Computed values

optB88-vdW gives Mg2Mn2Ti intermetallic (I4/mmm, No. 139) (remark: doubtful) a near-Fermi-level density of states (DOS, window half-width ≈ 0.2 eV) of 0.864 states/eV per atom, a spin polarization around the Fermi energy of -36.48 % and a largest on-site spin moment of 2.844 μ_B.

LDA predicts that PtTe5 (Cmmm) (at 1.5 GPa) has a near-Fermi-level density of states (DOS, window half-width ≈ 0.2 eV) of 0.333 states/eV per atom.

LDA gives Rh2CuAl3 intermetallic (P3m1, No. 156) a near-Fermi-level density of states (DOS, window half-width ≈ 0.2 eV) of 0.539 states/eV per atom.

r²SCAN gives Zr6AgP2 (P-62m) a near-Fermi-level density of states (DOS, window half-width ≈ 0.2 eV) of 0.799 states/eV per atom.

OFR2 predicts that CaCd2GeSi (I4mm, No. 107) has a near-Fermi-level density of states (DOS, window half-width ≈ 0.2 eV) of 0.390 states/eV per atom.

LDA gives Y3Zn2Ga intermetallic (P-3m1, No. 164) a near-Fermi-level density of states (DOS, window half-width ≈ 0.2 eV) of 0.957 states/eV per atom.

PBEsol predicts that W2AlC (P63/mmc) has a near-Fermi-level density of states (DOS, window half-width ≈ 0.2 eV) of 0.618 states/eV per atom.

r²SCAN predicts that MgLaCuGa intermetallic (F-43m, No. 216) has a near-Fermi-level density of states (DOS, window half-width ≈ 0.2 eV) of 0.416 states/eV per atom, an average v_F of 6.559 10⁵ m/s, a direction-averaged Drude plasma frequency of 4.961 eV and a ρ_0λ averaged over transport directions of 14.21 10⁻¹⁶ Ω m².

HSE12+SOC predicts that the scandium titanium tin nitride ScTiSnN (P-3m1, No. 164) has a near-Fermi-level density of states (DOS, window half-width ≈ 0.2 eV) of 0.301 states/eV per atom.

PBEsol gives ordered Sn0.5Ge0.2Si0.3 (Imm2, No. 44) (-0.8% biaxial strain in the (100) plane) a near-Fermi-level density of states (DOS, window half-width ≈ 0.2 eV) of 0.126 states/eV per atom, a strain energy of 0.938 meV atom⁻¹ and an average in-plane normal stress (+ tensile, − compressive) of -0.665 GPa.

r²SCAN predicts that 1T-palladium diselenide (-2% uniaxial strain along [0001]) has a near-Fermi-level density of states (DOS, window half-width ≈ 0.2 eV) of 0.381 states/eV per atom, an average v_F of 5.195 10⁵ m/s, a strain energy of 0.837 meV atom⁻¹ and an axial stress under uniaxial loading (tensile positive) of -0.683 GPa.

r2SCAN-L predicts that Ru5Ni intermetallic (P-6m2, No. 187) (at 5 GPa) has a near-Fermi-level density of states (DOS, window half-width ≈ 0.2 eV) of 0.981 states/eV per atom.

HSE06 predicts that LiMgLaPd2 (I-4m2) (+0.8% uniaxial strain along [100]) has a near-Fermi-level density of states (DOS, window half-width ≈ 0.2 eV) of 0.448 states/eV per atom.

r2SCAN+D3(BJ) gives V6PtCd (Pm-3) (on the lattice of V6PtIn) (remark: doubtful: the average over energy may be far from the value at the Fermi level itself, and can even change the other way) a near-Fermi-level density of states (DOS, window half-width ≈ 0.2 eV) of 1.251 states/eV per atom.

r²SCAN gives HfRhCuAl intermetallic (F-43m, No. 216) a near-Fermi-level density of states (DOS, window half-width ≈ 0.2 eV) of 0.551 states/eV per atom, an average v_F of 4.475 10⁵ m/s, a direction-averaged Drude plasma frequency of 4.550 eV and a ρ_0λ averaged over transport directions of 11.35 10⁻¹⁶ Ω m².

HSE06 predicts that SrMgZn4 intermetallic (P6/mmm, No. 191) has a near-Fermi-level density of states (DOS, window half-width ≈ 0.2 eV) of 0.345 states/eV per atom.

optB86b-vdW predicts that the barium nickel bromide BaNiBr6 (R-3m, No. 166) has a near-Fermi-level density of states (DOS, window half-width ≈ 0.2 eV) of 0.406 states/eV per atom.

HSE06 gives the strontium cadmium silicide SrCdSi (P63/mmc, No. 194) (on the lattice of SrZnSi) a near-Fermi-level density of states (DOS, window half-width ≈ 0.2 eV) of 0.183 states/eV per atom.

SCAN predicts that Ti2V intermetallic (P-3m1, No. 164) has a near-Fermi-level density of states (DOS, window half-width ≈ 0.2 eV) of 1.801 states/eV per atom and an average v_F of 2.243 10⁵ m/s.

rMS-RPBEl predicts that Y2NiZn intermetallic (P4/mmm, No. 123) (on the lattice of Y2AuZn) has a near-Fermi-level density of states (DOS, window half-width ≈ 0.2 eV) of 0.664 states/eV per atom and an average v_F of 4.544 10⁵ m/s.

HSE06 predicts that the titanium molybdenum niobium carbide TiMo2NbC4 (Pmm2, No. 25) has a near-Fermi-level density of states (DOS, window half-width ≈ 0.2 eV) of 0.328 states/eV per atom.

r2SCAN+rVV10 predicts that fluorite-type PtSn2 (Fm-3m, No. 225) has a near-Fermi-level density of states (DOS, window half-width ≈ 0.2 eV) of 0.313 states/eV per atom, an average v_F of 9.295 10⁵ m/s, a direction-averaged Drude plasma frequency of 5.886 eV and a ρ_0λ averaged over transport directions of 14.67 10⁻¹⁶ Ω m².

r2SCAN-L gives ScZn3 (Pm-3m) a near-Fermi-level density of states (DOS, window half-width ≈ 0.2 eV) of 0.804 states/eV per atom and an average v_F of 4.931 10⁵ m/s.

r²SCAN gives CoSi (Immm) (+1.12% shear strain between [010] and [001]) a near-Fermi-level density of states (DOS, window half-width ≈ 0.2 eV) of 0.513 states/eV per atom, an average v_F of 3.119 10⁵ m/s, a strain energy of 0.643 meV atom⁻¹ and a shear stress τ of 1.600 GPa.

HSE06 predicts that CoAgCu3 intermetallic (R3m, No. 160) has a near-Fermi-level density of states (DOS, window half-width ≈ 0.2 eV) of 0.261 states/eV per atom, a spin polarization around the Fermi energy of -12.70 % and a largest on-site spin moment of 1.940 μ_B.

r²SCAN predicts that Hf4AuGa intermetallic (I422, No. 97) has a near-Fermi-level density of states (DOS, window half-width ≈ 0.2 eV) of 1.117 states/eV per atom, a direction-averaged Drude plasma frequency of 3.319 eV, a basal-plane Drude plasma energy ħω_p of 2.528 eV, a ħω_p,c of 4.502 eV, a ρ_0λ averaged over transport directions of 12.44 10⁻¹⁶ Ω m² and a ρλ figure of merit for basal-plane transport of 17.45 10⁻¹⁶ Ω m².

MS-B86bl predicts that the tantalum molybdenum silicide Ta2MoSi6 (C222, No. 21) has a near-Fermi-level density of states (DOS, window half-width ≈ 0.2 eV) of 0.312 states/eV per atom.

rVV10+U predicts that ordered LuP0.75Sb0.25 (Cmmm, No. 65) has a near-Fermi-level density of states (DOS, window half-width ≈ 0.2 eV) of 0.129 states/eV per atom.

LDA+SOC predicts that the calcium lanthanum sulfide CaLaS2 (P4/mmm, No. 123) has a near-Fermi-level density of states (DOS, window half-width ≈ 0.2 eV) of 0.325 states/eV per atom and an average v_F of 7.062 10⁵ m/s.

LDA predicts that the vanadium thallium fluoride VTl2F4 (I4/mmm, No. 139) (+2.4% biaxial strain in the (001) plane) has a near-Fermi-level density of states (DOS, window half-width ≈ 0.2 eV) of 0.414 states/eV per atom, a spin polarization around the Fermi energy of 85.83 % and a largest on-site spin moment of 2.870 μ_B.

WC gives body-centered cubic molybdenum (+1.6% biaxial strain in the (110) plane) a near-Fermi-level density of states (DOS, window half-width ≈ 0.2 eV) of 0.644 states/eV per atom, an average v_F of 7.621 10⁵ m/s, a direction-averaged Drude plasma frequency of 8.450 eV and a ρ_0λ averaged over transport directions of 6.146 10⁻¹⁶ Ω m². Experiment gives Mo (Im-3m) a product of resistivity and mean free path of 6.2 10⁻¹⁶ Ω m² (film, 295 K, by Fuchs' model, Fuchs-Sondheimer fit of resistivity against thickness). Experiment gives unstrained Mo (Im-3m) a plasma energy of 5.78 eV (from infrared Drude fit, optical).

PBEsol+SOC gives La2InGa3Al4 (Amm2) (-0.8% uniaxial strain along [001]) a near-Fermi-level density of states (DOS, window half-width ≈ 0.2 eV) of 0.520 states/eV per atom.